DFT results

Crystal  Space group  System  Functional  Remark  Result  lab value
tetragonal AlInMgTe4  No. 82  -2% uniaxial strain along [100]  HSE  -  calculated Eg 2.16 eV  -
tetragonal Zn2RuY  No. 139  -  r²SCAN  -  ρ(300 K) 17.7 μΩ cm  -
trigonal HfSc3Sb2C2  No. 156  -  HSE  doubtful: it includes the strain energy of another functional's geometry  formation energy from the elements -0.88 eV atom⁻¹  -
tetragonal Al5PdY  No. 123  -  GGA-PBEsol  -  average DOS within approximately ±0.2 eV of the Fermi level 0.310 states/eV per atom; modulus of rigidity (Hill average) 63.51 GPa; VRH-averaged elastic modulus E 156.1 GPa; elastic tensor component C11 202.0 GPa; elastic tensor component C12 25.56 GPa; elastic tensor component C13 53.42 GPa  -
orthorhombic Zn2Fe2OS3  No. 21  -  GGA-PBEsol  -  bulk modulus B0 68 GPa  -
Ca2CuB  R3m  -  rev-vdW-DF2  -  average DOS within approximately ±0.2 eV of the Fermi level 0.710 states/eV per atom  -
monoclinic Pb4SSe2Te  No. 10  +1.6% biaxial strain in the (001) plane, other dimensions held  PET-OMat-S (machine-learned potential)  without LO-TO splitting  ω_max(Γ) 148 cm⁻¹  -
tetragonal Mg4PbSeTe4  No. 139  -  LDA  -  calculated Eg 0.35 eV  -
cinnabar-type HgSe  P3221  -1.5% biaxial strain in the (11-20) plane  HSE06+D3(BJ)  -  calculated Eg 1.19 eV  unstrained HgSe (F-43m): band gap 0.0 eV (zero-gap material)
Ba3Mn2O5  Immm  on the lattice of Ba3Cu2O5  r2SCAN+rVV10  -  calculated Eg 0.00 eV  -
rhombohedral AlScN2  No. 160  at 8 GPa  GGA-PBEsol  -  calculated smallest direct gap 3.143 eV  -
Nb2Te  P4/nmm  -  HSE06+D3(BJ)  -  formation energy from the elements -0.40 eV atom⁻¹  -
orthorhombic AuK2Br2Cl2  No. 65  -1% biaxial strain in the (001) plane  PET-OMAD-S (machine-learned potential)  without LO-TO splitting  ω_max(Γ) 278 cm⁻¹  -
orthorhombic GaRh4Y2B3C2  No. 38  -  GGA-PBEsol  doubtful: the cell and its end members may not have kept one structure  mixing enthalpy with respect to I4/mmm YRh2B2C and I4/mmm YRh2Ga2C 62.26 meV per atom  -
tetragonal Cd2Be2STe3  No. 115  on the lattice of Be2Zn2STe3  GGA-PBEsol  without LO-TO splitting  ω_max(Γ) 518 cm⁻¹  -
Ti2Pt2GeSi  R3m  -3% biaxial strain in the (0001) plane  MACE-MPA-0 (machine-learned potential)  -  E_strained − E_unstrained 26.79 meV per atom; average in-plane stress (tensile positive) -8.194 GPa  -
tetragonal VTi3Zr2C6  No. 123  -  r2SCAN+SOC  -  formation energy from the elements -0.87 eV atom⁻¹  -
trigonal SnGa2Ni2  No. 164  -4.5% biaxial strain in the (0001) plane  r²SCAN  -  unit cell dimension a 4.056 Å; c-axis lattice parameter 5.075 Å; theoretical density 8.624 g/cc; mean nearest-neighbor separation 2.408 Å; minimum first-shell coordination distance d_min of Ni 2.387 Å; longest Ni bond length in the first coordination shell 2.886 Å  -
SrLa2Cu  P4mm  -  PET-OMat-S (machine-learned potential)  -  elastic tensor component C44 15.59 GPa; ν (Hill average) 0.244; aggregate compressional wave velocity VP 2.824 km s⁻¹; polycrystalline shear wave velocity 1.643 km s⁻¹; elastic Debye temperature θD 169.1 K  -
tetragonal HgMgSe2  No. 115  -  GGA-PBEsol  -  calculated Eg 0.56 eV  -
orthorhombic GaAu  No. 62  -  MACE-MPA-0 (machine-learned potential)  -  volume 18.6 Å³ per atom  volume 17.14 Å³/atom (diffraction)
rhombohedral Mg2SSe  No. 166  -  PET-OMat-S (machine-learned potential)  -  mean phonon thermal conductivity κph at a temperature of 300 K 4.630 W/mK; basal-plane (⊥ c) lattice thermal conductivity at T = 300 K 4.518 W/mK; lattice contribution to the c-axis thermal conductivity at 300 K 4.855 W/mK; average lattice thermal conductivity of the isotopically pure crystal at 300 K 4.734 W/mK  -
rhombohedral ScTlF6  No. 148  at 5 GPa  HISS  -  softest optical mode frequency at q = 0 (negative if unstable) 89.85 cm⁻¹  -
BSi2As  I-42d  at 4.5 GPa  HSE  -  volume 15.6 Å³ per atom  -